Relaxed structures from a DFT study of Ir on Al's site in Y3Al5O12 (Ia-3d)

They can include metastable forms and reference structures, such as a clean host or a free molecule. Learned potentials proposed many of the starting structures, and made any amorphous part.

A periodic cell (Al19IrO48Y12, charge -3, atomic moments summing to 0.9 μB), relaxed in r2SCAN with forces of up to 0.22 eV/Å left:
80
Lattice="6.0052 6.0052 -6.0052 6.0052 6.0052 6.0052 6.0052 -6.0052 -6.0052" pbc="T T T"
O 11.581 0.8 -10.083
Al 9.005 -3.004 -9.001
Al 10.487 0.009 -8.971
O 13.252 2.395 -8.616
O 9.341 1.204 -8.379
Al 12.007 2.99 -7.536
O 8.437 3.38 -7.212
O 7.758 -0.325 -6.66
O 7.458 -2.877 -6.395
O 11.399 1.759 -6.425
O 12.578 4.198 -6.372
Ir 6.078 -5.513 -6.071
Al 8.829 -1.648 -6.069
Al 11.961 -0.03 -6.024
Y 9.001 1.435 -6.008
Al 9.111 4.467 -5.99
Y 15.046 4.496 -5.987
Al 11.991 5.997 -5.997
O 6.644 1.745 -5.627
O 10.159 -0.411 -5.484
O 13.744 6.358 -5.339
O 8.062 5.539 -5.158
O 14.412 2.603 -4.785
O 9.658 3.284 -4.799
Y 6.109 -3.008 -4.574
O 8.731 -2.598 -4.582
Al 5.988 2.927 -4.49
Y 11.986 2.977 -4.509
O 12.345 0.608 -4.252
O 6.399 -0.611 -4.233
O 11.576 5.389 -4.229
O 8.637 1.185 -3.595
O 15.391 4.797 -3.598
O 9.403 7.225 -3.51
O 4.793 2.316 -3.355
O 7.202 3.541 -3.371
O 13.228 8.399 -3.346
Y 4.511 -0.013 -2.995
Al 7.52 -0.039 -2.987
Y 10.497 -0.017 -2.978
Al 9.002 2.98 -2.996
Y 7.5 6.026 -3.049
Al 10.483 5.969 -2.98
Y 13.475 5.981 -3.005
Al 15.014 8.995 -3.012
Al 9.065 8.992 -2.91
O 13.186 3.634 -2.783
O 4.788 -2.399 -2.657
O 10.795 2.412 -2.635
O 2.624 1.228 -2.426
O 9.334 4.764 -2.408
O 8.613 -1.253 -2.35
O 6.394 0.585 -1.779
O 5.66 5.387 -1.813
O 11.615 6.595 -1.787
Y 5.973 3 -1.488
Al 12.079 2.913 -1.434
Y 12.059 9.071 -1.426
O 3.744 3.392 -1.282
O 8.347 2.659 -1.21
O 9.606 8.612 -1.185
O 9.918 0.348 -0.8
O 4.244 -0.375 -0.669
O 7.787 6.353 -0.58
O 11.242 4.225 -0.403
Al 8.911 1.505 -0.004
Y 9.012 4.488 -0.009
Al 11.986 5.976 -0.027
Al 9 7.49 0.011
Y 2.917 1.517 0.064
O 5.418 1.778 0.404
O 6.57 4.212 0.395
O 11.253 10.028 0.404
O 10.223 6.38 0.621
O 9.521 2.617 1.218
Al 5.988 3.001 1.546
O 8.638 4.802 2.388
O 4.888 3.639 2.767
Al 7.511 6.041 2.947
O 6.413 5.422 4.149

A periodic cell (Al39IrO96Y24), relaxed in r2SCAN:
160
Lattice="0 0 -12.0104 0 12.0104 0 12.0104 0 0" pbc="T T T"
Y 3.029 1.509 -11.996
Al 8.958 1.518 -12.008
Y 9.008 4.513 -12.007
O 5.4 1.792 -11.64
O 6.607 4.221 -11.639
O 0.623 7.772 -11.641
O 11.306 10.098 -11.638
O 7.772 0.369 -11.389
O 4.22 5.638 -11.408
O 10.224 6.386 -11.401
O 1.913 11.637 -11.306
O 9.604 2.629 -10.799
O 2.421 3.385 -10.78
O 8.402 8.637 -10.791
O 3.631 9.355 -10.796
Y 0.014 3.029 -10.501
Al 6.004 3.009 -10.506
Al 0.002 8.958 -10.492
Y 6.007 8.998 -10.507
O 0.37 5.4 -10.218
O 6.374 6.61 -10.222
O 5.625 11.401 -10.225
O 11.637 0.705 -10.098
O 3.384 1.23 -9.59
O 8.638 4.79 -9.613
O 2.633 7.218 -9.611
O 9.381 10.799 -9.605
O 7.219 2.399 -9.378
O 4.797 3.619 -9.371
O 10.795 8.38 -9.356
O 1.211 9.604 -9.382
Y 1.508 0.014 -8.982
Al 4.503 -0.001 -9.003
Al 3.013 3.013 -8.998
Al 9.005 3.001 -9.006
Al 1.504 6.004 -9.002
Y 4.505 6.007 -9.004
Al 7.505 6.003 -9.007
Y 10.506 6.004 -8.999
Al 3.004 9.005 -9.009
Al 9.009 9.006 -9.005
Y 7.497 12.006 -9.009
Al 10.492 12.008 -8.959
O 1.231 2.42 -8.626
O 10.791 3.609 -8.637
O 4.792 8.399 -8.634
O 7.221 9.612 -8.638
O 9.355 1.215 -8.38
O 2.64 4.797 -8.392
O 8.634 7.218 -8.399
O 3.373 10.791 -8.402
O 5.639 0.602 -7.791
O 6.375 5.401 -7.791
O 0.372 6.607 -7.79
O 11.641 11.388 -7.773
Al 0 3.007 -7.507
Y 6.007 3.006 -7.506
Y 0.004 9.008 -7.497
Al 6.007 9.006 -7.506
O 3.619 2.639 -7.214
O 8.399 3.376 -7.219
O 2.398 8.638 -7.221
O 9.611 9.378 -7.219
O 1.792 0.37 -6.61
O 10.222 5.636 -6.61
O 4.219 6.375 -6.61
O 7.789 11.638 -6.608
O 11.401 1.786 -6.386
O 0.602 4.22 -6.373
O 6.61 7.791 -6.375
O 5.4 10.222 -6.375
Al 0 0 -6.005
Al 6.005 0 -6.005
Al 3.009 1.504 -6.007
Y 8.998 1.504 -6.004
Y 3.006 4.505 -6.004
Al 9.006 4.505 -6.004
Al 0 6.005 -6.005
Al 6.005 6.005 -6.005
Al 3.004 7.505 -6.007
Y 9.004 7.506 -6.007
Y 3.012 10.506 -6.007
Al 9.001 10.506 -6.004
O 6.61 1.789 -5.636
O 5.401 4.219 -5.636
O 11.408 7.791 -5.638
O 0.609 10.225 -5.625
O 4.221 0.372 -5.403
O 7.791 5.635 -5.401
O 1.789 6.374 -5.401
O 10.218 11.64 -5.401
O 2.399 2.633 -4.792
O 9.613 3.373 -4.79
O 3.611 8.634 -4.792
O 8.391 9.371 -4.797
Al 6.003 3.004 -4.506
Y 12.007 3.002 -4.514
Al 0 9.003 -4.504
Y 6.004 9.004 -4.505
O 0.369 0.622 -4.238
O 11.639 5.403 -4.221
O 5.636 6.609 -4.22
O 6.372 11.408 -4.22
O 8.637 1.219 -3.609
O 3.376 4.792 -3.612
O 9.37 7.213 -3.619
O 2.655 10.796 -3.63
O 4.789 2.398 -3.373
O 7.218 3.611 -3.377
O 1.219 8.402 -3.374
O 10.78 9.59 -3.384
Al 1.518 0.002 -3.052
Y 4.514 0.004 -3.002
Al 7.507 0.001 -3.008
Al 3.002 3.005 -3.006
Al 9.006 3.005 -3.002
Y 1.504 6.006 -3.012
Al 4.505 6.007 -3.004
Y 7.505 6.003 -3.007
Al 10.506 6.007 -3.009
Al 3.005 9.009 -3.005
Al 8.998 8.998 -3.013
Y 10.501 11.997 -3.029
O 1.215 3.63 -2.655
O 10.799 2.406 -2.629
O 7.213 8.392 -2.64
O 4.792 9.611 -2.633
O 2.629 1.211 -2.406
O 9.377 4.792 -2.4
O 3.372 7.221 -2.398
O 8.626 10.78 -2.42
O 0.373 11.305 -1.913
O 6.386 0.61 -1.786
O 5.636 5.4 -1.789
O 11.64 6.61 -1.793
Y 6.003 3.012 -1.504
Al 12.008 3.052 -1.519
Al 6.007 9.001 -1.505
Y 11.997 8.981 -1.509
O 8.38 2.655 -1.215
O 3.609 3.373 -1.219
O 9.59 8.626 -1.231
O 2.406 9.381 -1.212
O 10.098 0.373 -0.705
O 1.786 5.624 -0.61
O 7.791 6.372 -0.603
O 4.238 11.641 -0.622
O 0.704 1.913 -0.373
O 11.388 4.238 -0.369
O 5.403 7.789 -0.372
O 6.61 10.218 -0.371
Ir 0 0 0
Al 6.005 0 0
Al 3.008 4.503 -0.001
Al 0 6.005 0
Al 6.005 6.005 0
Y 3.002 7.497 -0.004
Al 9.003 7.507 0
Al 3.052 10.492 -0.003
Y 8.981 10.501 -0.015

A periodic cell (Al39IrO96Y24, charge +2, atomic moments summing to 1.9 μB), relaxed in r2SCAN:
160
Lattice="0 0 -12.0104 0 12.0104 0 12.0104 0 0" pbc="T T T"
Y 3.103 1.536 -11.987
Al 8.956 1.537 -11.977
Al 3.001 4.514 -12.007
Y 8.999 4.514 -12.006
O 5.404 1.793 -11.638
O 6.619 4.221 -11.641
O 0.601 7.787 -11.647
O 11.401 10.178 -11.637
O 7.787 0.363 -11.411
O 4.217 5.638 -11.404
O 10.23 6.375 -11.409
O 1.833 11.636 -11.401
O 9.645 2.625 -10.786
O 2.39 3.372 -10.797
O 8.4 8.637 -10.807
O 3.614 9.377 -10.799
Al 6.014 3.014 -10.505
Y 0.023 3.103 -10.474
Al 0.033 8.956 -10.474
Y 5.998 8.99 -10.502
O 11.638 0.61 -10.178
O 0.372 5.404 -10.217
O 6.375 6.612 -10.223
O 5.637 11.409 -10.229
O 3.372 1.213 -9.621
O 8.645 4.787 -9.614
O 2.625 7.232 -9.616
O 9.386 10.787 -9.645
O 7.233 2.394 -9.387
O 4.789 3.605 -9.381
O 10.799 8.398 -9.377
O 1.225 9.644 -9.386
Al 4.514 0.003 -9.01
Al 3.011 3.011 -8.999
Al 9.009 3.007 -9.001
Al 1.506 6.014 -8.997
Y 4.504 6.009 -9.004
Al 7.504 6 -9.009
Y 10.502 6.014 -8.989
Al 3.01 9.009 -9.004
Al 9.004 9.001 -9.009
Y 7.497 12.006 -8.999
Al 10.474 11.978 -8.956
Y 1.537 0.023 -8.908
O 1.214 2.39 -8.638
O 10.807 3.612 -8.637
O 4.791 8.409 -8.636
O 7.224 9.614 -8.644
O 9.377 1.212 -8.397
O 2.63 4.789 -8.406
O 8.637 7.22 -8.408
O 3.374 10.807 -8.399
O 5.639 0.606 -7.794
O 6.374 5.396 -7.793
O 0.369 6.619 -7.79
O 11.648 11.41 -7.787
Al 0.004 3.001 -7.497
Y 6.009 3.006 -7.507
Y 0.004 8.999 -7.497
Al 6.011 9.009 -7.503
O 3.605 2.629 -7.222
O 8.409 3.374 -7.22
O 2.397 8.644 -7.223
O 9.616 9.387 -7.232
O 1.793 0.372 -6.607
O 10.225 5.636 -6.611
O 4.218 6.374 -6.615
O 7.79 11.642 -6.618
O 11.409 1.781 -6.374
O 0.607 4.217 -6.373
O 6.616 7.793 -6.373
O 5.399 10.223 -6.374
Al 0.001 0 -6.005
Al 6.006 0 -6.005
Al 3.014 1.506 -5.996
Y 8.99 1.509 -6.013
Y 3.006 4.503 -6.002
Al 9.01 4.507 -6
Al 0 6.005 -6.005
Al 6.006 6.005 -6.005
Al 3.002 7.503 -6.011
Y 9.005 7.507 -6.008
Y 3.021 10.502 -5.997
Al 8.997 10.505 -6.014
O 6.612 1.787 -5.636
O 5.396 4.217 -5.637
O 11.405 7.794 -5.638
O 0.602 10.229 -5.636
O 4.221 0.369 -5.392
O 7.794 5.636 -5.396
O 1.787 6.374 -5.399
O 10.218 11.639 -5.404
O 2.395 2.624 -4.778
O 9.614 3.366 -4.787
O 3.602 8.636 -4.79
O 8.406 9.381 -4.789
Al 6 3.002 -4.507
Y 12.007 3.011 -4.514
Y 6.002 9.005 -4.503
Al 12.008 9.01 -4.513
O 0.364 0.601 -4.224
O 11.643 5.392 -4.22
O 5.638 6.615 -4.217
O 6.373 11.405 -4.216
O 8.638 1.204 -3.611
O 3.374 4.791 -3.602
O 9.381 7.221 -3.605
O 2.635 10.799 -3.613
O 4.787 2.397 -3.366
O 7.221 3.601 -3.374
O 1.204 8.399 -3.374
O 10.797 9.621 -3.372
Al 1.538 0.033 -3.055
Y 10.475 11.988 -3.103
Y 4.514 0.004 -3.011
Al 3.007 3.01 -3.001
Al 9.001 3.001 -3.007
Y 1.509 5.997 -3.021
Al 4.507 6.011 -3.001
Y 7.508 6.001 -3.006
Al 10.505 5.997 -3.014
Al 3.002 9.004 -3.01
Al 9 8.999 -3.011
Al 7.497 12.007 -3.001
O 10.787 2.366 -2.624
O 1.212 3.613 -2.634
O 7.222 8.406 -2.629
O 4.779 9.616 -2.624
O 2.625 1.224 -2.366
O 9.387 4.779 -2.395
O 3.366 7.223 -2.396
O 8.639 10.797 -2.389
O 6.374 0.602 -1.781
O 5.637 5.399 -1.787
O 11.64 6.607 -1.793
O 0.375 11.4 -1.833
Y 6.014 3.021 -1.508
Al 11.978 3.054 -1.537
Y 11.988 8.908 -1.537
Al 5.997 8.997 -1.506
O 8.397 2.634 -1.212
O 3.612 3.374 -1.204
O 9.621 8.638 -1.213
O 2.366 9.386 -1.224
O 10.178 0.375 -0.61
O 1.782 5.636 -0.602
O 7.794 6.373 -0.606
O 4.224 11.647 -0.6
O 0.611 1.833 -0.374
O 11.411 4.224 -0.363
O 5.392 7.79 -0.369
O 6.607 10.218 -0.372
Ir 0 0 0
Al 6.005 0 0
Al 0 6.005 0
Al 6.006 6.005 0
Y 3.012 7.496 -0.004
Al 9.01 7.497 -0.003
Al 3.056 10.473 -0.033
Y 8.909 10.474 -0.023

A periodic cell (Al39IrO96Y24, charge -2), relaxed in r2SCAN:
160
Lattice="0 0 -12.0104 0 12.0104 0 12.0104 0 0" pbc="T T T"
Al 8.963 1.53 -12
Y 9.013 4.516 -12.003
Y 2.993 7.454 -12.007
Al 8.992 7.513 -12.003
Al 3.037 10.508 -12.007
Y 9.042 10.502 -12.005
Al 6.009 12.008 -12
Y 3.015 1.549 -11.939
O 5.423 1.781 -11.607
O 6.591 4.219 -11.624
O 0.653 7.74 -11.619
O 11.18 9.926 -11.623
O 4.16 5.605 -11.46
O 7.785 0.363 -11.378
O 10.226 6.41 -11.379
O 1.91 11.673 -11.307
O 9.583 2.632 -10.781
O 8.393 8.634 -10.773
O 3.617 9.363 -10.787
Y 0.085 2.965 -10.586
O 2.708 3.432 -10.574
Al 6.013 3.007 -10.48
Al 11.983 8.911 -10.486
Y 6.006 8.997 -10.506
O 0.4 5.375 -10.234
O 6.357 6.599 -10.222
O 5.634 11.384 -10.207
O 11.623 0.751 -10.074
O 8.636 4.795 -9.603
O 2.645 7.197 -9.589
O 9.385 10.797 -9.573
O 3.413 1.201 -9.514
O 7.245 2.383 -9.366
O 1.202 9.58 -9.387
O 4.896 3.634 -9.268
O 10.793 8.349 -9.305
Y 1.514 0.021 -9.006
Y 7.512 0 -9.008
Al 10.503 0.002 -8.953
Al 9.033 3 -9.011
Al 1.519 5.968 -8.994
Y 4.5 5.963 -9.029
Al 7.504 6.012 -9.008
Y 10.521 5.986 -9.006
Al 2.999 8.989 -9.008
Al 9.011 9.001 -8.993
Al 4.519 11.975 -8.97
Al 3.077 2.995 -8.908
O 1.264 2.408 -8.604
O 10.808 3.616 -8.648
O 4.795 8.395 -8.629
O 7.222 9.61 -8.627
O 9.365 1.212 -8.36
O 8.631 7.219 -8.393
O 3.371 10.767 -8.383
O 2.656 4.804 -8.298
O 5.662 0.581 -7.773
O 6.391 5.426 -7.774
O 0.382 6.593 -7.793
O 11.656 11.385 -7.772
Al 0.012 3.007 -7.526
Y 6.067 3.018 -7.484
Y 0.01 9.005 -7.496
Al 6.009 9.001 -7.501
O 3.667 2.631 -7.169
O 8.422 3.381 -7.213
O 2.394 8.632 -7.211
O 9.612 9.382 -7.204
O 1.806 0.367 -6.598
O 10.226 5.647 -6.614
O 4.237 6.385 -6.588
O 7.804 11.638 -6.589
O 11.411 1.782 -6.399
O 0.598 4.222 -6.374
O 6.623 7.801 -6.362
O 5.409 10.217 -6.368
Al 0.012 0.006 -5.998
Al 3.027 1.494 -5.989
Y 9.023 1.504 -5.995
Y 3.025 4.505 -5.98
Al 9.021 4.514 -6
Al 0.006 6.009 -6.009
Al 6.014 6.015 -5.999
Al 3.01 7.503 -6
Y 9.014 7.512 -6.002
Y 3.011 10.503 -5.996
Al 9.017 10.511 -5.987
Al 6.021 12.006 -5.992
O 6.636 1.783 -5.621
O 5.434 4.225 -5.623
O 11.419 7.805 -5.634
O 0.616 10.228 -5.618
O 4.236 0.354 -5.4
O 7.803 5.64 -5.397
O 1.793 6.375 -5.402
O 10.232 11.647 -5.393
O 2.423 2.63 -4.797
O 9.619 3.377 -4.792
O 3.609 8.641 -4.787
O 8.392 9.381 -4.789
Al 6.026 3.002 -4.496
Y 12.004 3.018 -4.514
Al 0.005 9.015 -4.484
Y 5.997 9.011 -4.495
O 0.378 0.635 -4.234
O 11.62 5.44 -4.237
O 5.643 6.623 -4.217
O 6.383 11.414 -4.204
O 8.651 1.234 -3.598
O 3.402 4.807 -3.627
O 9.364 7.235 -3.633
O 2.65 10.812 -3.615
O 4.808 2.376 -3.397
O 7.228 3.617 -3.369
O 1.226 8.412 -3.367
O 10.791 9.606 -3.364
Al 1.519 0.03 -3.027
Y 4.511 0.016 -2.98
Al 7.521 0.014 -2.995
Y 10.53 0.029 -2.975
Al 3.019 3.021 -3
Al 9.024 3.023 -2.986
Y 1.496 6.008 -3.008
Al 4.512 6.017 -2.997
Y 7.507 6.014 -2.994
Al 10.497 6.028 -3.014
Al 2.998 9.018 -2.989
Al 8.997 9.018 -3.007
O 1.206 3.685 -2.789
O 10.827 2.44 -2.629
O 7.201 8.406 -2.644
O 4.789 9.617 -2.629
O 2.637 1.24 -2.412
O 9.361 4.816 -2.424
O 3.378 7.231 -2.406
O 8.641 10.8 -2.412
O 0.389 11.354 -1.87
O 6.394 0.615 -1.776
O 5.659 5.423 -1.798
O 11.614 6.64 -1.797
Al 0.089 3.048 -1.491
Y 5.991 3.021 -1.491
Al 6 9.007 -1.496
Y 11.985 9.013 -1.455
O 3.745 3.404 -1.271
O 9.53 8.61 -1.255
O 8.392 2.666 -1.211
O 2.403 9.384 -1.203
O 10.101 0.401 -0.701
O 1.753 5.671 -0.669
O 7.782 6.372 -0.588
O 4.244 11.637 -0.624
O 1.427 3.023 -0.383
O 11.257 4.248 -0.409
O 5.4 7.792 -0.365
O 6.606 10.217 -0.363
Al 2.818 4.369 -0.056
Ir 0.052 0.311 -0.041
Al 5.96 5.985 0
Al 11.995 5.99 -0.019

A periodic cell (Al39IrO96Y24, charge -1, atomic moments summing to 0.9 μB), relaxed in r2SCAN:
160
Lattice="0 0 -12.0104 0 12.0104 0 12.0104 0 0" pbc="T T T"
Y 3.009 1.516 -11.996
Y 9.014 4.52 -12.004
Al 9 7.518 -12.007
Al 3.056 10.494 -12.008
O 5.409 1.793 -11.637
O 6.6 4.222 -11.636
O 0.676 7.736 -11.626
O 11.116 9.847 -11.613
O 7.769 0.371 -11.376
O 4.221 5.643 -11.416
O 10.229 6.411 -11.388
O 1.941 11.637 -11.282
O 9.596 2.63 -10.802
O 8.385 8.629 -10.777
O 3.633 9.345 -10.795
O 2.491 3.411 -10.735
Y 0.038 3.011 -10.538
Al 6.009 3.007 -10.502
Al 11.982 8.884 -10.477
Y 6.009 8.998 -10.509
O 0.373 5.389 -10.215
O 6.37 6.608 -10.219
O 5.62 11.396 -10.223
O 11.624 0.739 -10.076
O 3.389 1.231 -9.573
O 8.635 4.79 -9.612
O 2.639 7.206 -9.602
O 9.376 10.794 -9.578
O 7.223 2.396 -9.373
O 4.82 3.625 -9.353
O 1.194 9.573 -9.39
O 10.791 8.331 -9.294
Y 1.497 0.008 -9.013
Al 10.493 -0.001 -8.956
Al 3.028 3.012 -8.988
Al 9.013 2.998 -9.01
Al 1.508 5.989 -8.998
Y 4.505 6.002 -9.004
Al 7.502 6.002 -9.007
Y 10.507 5.991 -8.989
Al 2.996 8.998 -9.013
Al 9.006 8.999 -8.998
Al 4.499 12.003 -9
Y 7.499 12.003 -9.011
O 1.242 2.428 -8.629
O 10.788 3.607 -8.638
O 4.788 8.396 -8.633
O 7.215 9.612 -8.632
O 9.35 1.212 -8.371
O 2.65 4.798 -8.369
O 8.622 7.213 -8.387
O 3.366 10.782 -8.405
O 5.639 0.597 -7.79
O 6.376 5.402 -7.787
O 0.381 6.593 -7.783
O 11.643 11.377 -7.772
Al 0.002 3.005 -7.52
Y 6.017 3.008 -7.504
Y 0.004 9.008 -7.49
Al 6 9.005 -7.506
O 3.632 2.64 -7.208
O 8.402 3.378 -7.217
O 2.394 8.637 -7.218
O 9.604 9.377 -7.209
O 1.793 0.37 -6.61
O 10.221 5.64 -6.609
O 4.221 6.378 -6.605
O 7.788 11.64 -6.601
O 11.401 1.783 -6.396
O 0.599 4.217 -6.375
O 6.604 7.791 -6.375
O 5.396 10.222 -6.376
Al 0 0.001 -6.005
Al 6.005 0.001 -6.005
Al 3.01 1.503 -6.011
Y 9.004 1.504 -6.001
Y 3.01 4.503 -6.003
Al 9.009 4.507 -6.003
Al 0 6.006 -6.005
Al 6.005 6.006 -6.005
Al 3.002 7.505 -6.007
Y 9.001 7.509 -6.007
Y 3.007 10.508 -6.009
Al 9 10.509 -5.999
O 6.615 1.79 -5.635
O 5.407 4.221 -5.635
O 11.412 7.795 -5.635
O 0.61 10.229 -5.614
O 4.223 0.371 -5.41
O 7.789 5.634 -5.405
O 1.79 6.372 -5.401
O 10.218 11.642 -5.4
O 2.406 2.635 -4.801
O 9.617 3.375 -4.792
O 3.609 8.634 -4.793
O 8.379 9.372 -4.802
Al 6.011 3.007 -4.505
Y 12.006 3.003 -4.52
Al -0.001 9.007 -4.49
Y 5.994 9.004 -4.506
O 0.368 0.634 -4.238
O 11.63 5.418 -4.227
O 5.635 6.61 -4.223
O 6.372 11.415 -4.22
O 8.645 1.23 -3.605
O 3.389 4.799 -3.623
O 9.361 7.213 -3.642
O 2.661 10.799 -3.639
O 4.796 2.4 -3.378
O 7.223 3.616 -3.377
O 1.223 8.405 -3.373
O 10.769 9.584 -3.381
Al 1.518 0.002 -3.054
Y 4.512 0.009 -3
Al 7.512 0.009 -3.01
Al 3.005 3.013 -3.012
Al 9.015 3.014 -2.997
Y 1.504 6.021 -3.021
Al 4.508 6.01 -3.003
Y 7.505 6.009 -3.006
Al 10.503 6.022 -3.013
Al 2.998 9.014 -3
Al 8.983 8.999 -3.022
Y 10.514 12.004 -2.997
O 1.22 3.681 -2.716
O 7.191 8.387 -2.657
O 10.816 2.438 -2.62
O 4.787 9.615 -2.637
O 2.635 1.218 -2.432
O 9.371 4.806 -2.408
O 3.376 7.222 -2.398
O 8.621 10.781 -2.437
O 0.387 11.273 -1.934
O 6.391 0.616 -1.787
O 5.641 5.404 -1.791
O 11.638 6.623 -1.795
Y 6.002 3.014 -1.502
Al 0.029 3.128 -1.533
Al 6.002 9.005 -1.508
Y 11.973 9.001 -1.472
O 9.52 8.601 -1.275
O 8.378 2.666 -1.215
O 3.626 3.383 -1.233
O 2.415 9.382 -1.208
O 10.07 0.375 -0.728
O 1.782 5.601 -0.622
O 7.79 6.369 -0.595
O 4.241 11.641 -0.634
O 0.895 2.165 -0.397
O 11.335 4.276 -0.384
O 5.411 7.79 -0.374
O 6.602 10.219 -0.373
Ir 0 0.001 0
Al 6.005 0.001 0
Al 8.954 1.518 -0.002
Al 3.011 4.494 -0.004
Al 0 6.006 0
Al 6.005 6.006 0
Y 2.997 7.492 -0.006
Y 9.002 10.496 -0.014

A periodic cell (Al39IrO96Y24, charge +1, atomic moments summing to 1 μB), relaxed in r2SCAN:
160
Lattice="0 0 -12.0104 0 12.0104 0 12.0104 0 0" pbc="T T T"
Y 3.065 1.531 -11.996
Al 8.962 1.526 -11.996
Al 3.007 4.512 -12.009
Y 9.004 4.514 -12.008
O 5.406 1.792 -11.64
O 6.613 4.22 -11.641
O 0.615 7.773 -11.641
O 11.334 10.119 -11.649
O 7.784 0.365 -11.402
O 4.22 5.64 -11.403
O 10.226 6.38 -11.403
O 1.861 11.643 -11.363
O 9.629 2.626 -10.796
O 2.412 3.386 -10.784
O 8.4 8.632 -10.798
O 3.62 9.369 -10.796
Al 6.012 3.01 -10.505
Y 0.026 3.079 -10.49
Al 0.01 8.958 -10.491
Y 6.003 8.994 -10.504
O 11.639 0.645 -10.157
O 0.371 5.403 -10.217
O 6.375 6.61 -10.222
O 5.635 11.405 -10.227
O 3.38 1.221 -9.607
O 8.643 4.787 -9.615
O 2.63 7.224 -9.613
O 9.379 10.792 -9.622
O 7.228 2.395 -9.382
O 4.797 3.611 -9.373
O 10.796 8.386 -9.365
O 1.212 9.625 -9.388
Al 4.512 0.002 -9.008
Al 3.015 3.013 -8.998
Al 9.011 3.003 -9.006
Al 1.506 6.009 -8.999
Y 4.507 6.008 -9.001
Al 7.507 6 -9.009
Y 10.504 6.007 -8.993
Al 3.004 9.007 -9.007
Al 9.005 9.002 -9.006
Y 7.497 12.006 -9.003
Al 10.485 11.988 -8.962
Y 1.528 0.019 -8.934
O 1.223 2.401 -8.632
O 10.8 3.608 -8.636
O 4.788 8.406 -8.637
O 7.221 9.613 -8.641
O 9.372 1.212 -8.393
O 2.637 4.794 -8.396
O 8.636 7.218 -8.403
O 3.373 10.801 -8.403
O 5.638 0.606 -7.792
O 6.377 5.399 -7.792
O 0.371 6.612 -7.79
O 11.646 11.402 -7.782
Al 0.002 3.003 -7.5
Y 6.009 3.01 -7.505
Y 0.003 8.999 -7.499
Al 6.007 9.007 -7.506
O 3.613 2.634 -7.217
O 8.407 3.372 -7.221
O 2.394 8.643 -7.223
O 9.614 9.381 -7.225
O 1.793 0.371 -6.607
O 10.223 5.635 -6.609
O 4.218 6.378 -6.611
O 7.791 11.641 -6.613
O 11.406 1.783 -6.376
O 0.607 4.218 -6.373
O 6.611 7.792 -6.375
O 5.399 10.222 -6.375
Al 0 0 -6.005
Al 6.005 0 -6.005
Al 3.013 1.505 -6
Y 8.995 1.507 -6.01
Y 3.01 4.507 -6.004
Al 9.01 4.503 -6.001
Al 0 6.005 -6.005
Al 6.005 6.005 -6.005
Al 3.001 7.507 -6.009
Y 9.001 7.504 -6.007
Y 3.016 10.503 -6.001
Al 8.998 10.505 -6.01
O 6.612 1.787 -5.636
O 5.4 4.218 -5.635
O 11.404 7.792 -5.638
O 0.605 10.227 -5.634
O 4.22 0.369 -5.397
O 7.793 5.632 -5.4
O 1.787 6.375 -5.401
O 10.217 11.639 -5.404
O 2.397 2.629 -4.786
O 9.616 3.367 -4.787
O 3.604 8.638 -4.79
O 8.398 9.376 -4.794
Al 6.004 3.003 -4.505
Y 12.008 3.011 -4.512
Y 6.001 9 -4.506
Al 12.008 9.008 -4.51
O 0.365 0.608 -4.228
O 11.64 5.398 -4.221
O 5.634 6.611 -4.218
O 6.372 11.404 -4.219
O 8.638 1.209 -3.608
O 3.374 4.792 -3.608
O 9.374 7.216 -3.614
O 2.638 10.798 -3.617
O 4.789 2.398 -3.37
O 7.222 3.604 -3.374
O 1.21 8.402 -3.375
O 10.788 9.609 -3.379
Y 10.482 11.991 -3.076
Al 1.526 0.022 -3.048
Y 4.514 0.004 -3.008
Al 3.006 3.009 -3.004
Al 9.007 3.003 -3.003
Y 1.507 6.003 -3.017
Al 4.504 6.01 -3.002
Y 7.503 6.002 -3.01
Al 10.505 6.001 -3.012
Al 3 9.007 -3.005
Al 8.996 8.998 -3.013
Al 7.499 12.008 -3.003
O 10.799 2.385 -2.623
O 1.215 3.624 -2.645
O 7.214 8.399 -2.637
O 4.783 9.615 -2.629
O 2.631 1.218 -2.389
O 9.38 4.786 -2.398
O 3.368 7.223 -2.395
O 8.631 10.789 -2.404
O 0.372 11.365 -1.854
O 6.376 0.606 -1.784
O 5.635 5.4 -1.788
O 11.639 6.608 -1.794
Y 6.007 3.016 -1.507
Al 12.001 3.053 -1.52
Y 11.985 8.931 -1.52
Al 5.999 9 -1.505
O 8.391 2.642 -1.215
O 3.611 3.378 -1.213
O 9.599 8.624 -1.227
O 2.382 9.385 -1.215
O 10.149 0.367 -0.648
O 1.785 5.631 -0.607
O 7.791 6.37 -0.607
O 4.227 11.645 -0.608
O 0.677 1.892 -0.362
O 11.396 4.238 -0.369
O 5.398 7.791 -0.37
O 6.605 10.218 -0.371
Ir 0 0 0
Al 6.005 0 0
Al 0 6.005 0
Al 6.005 6.005 0
Y 3.007 7.496 -0.003
Al 9.004 7.498 -0.001
Al 3.049 10.485 -0.015
Y 8.946 10.479 -0.015
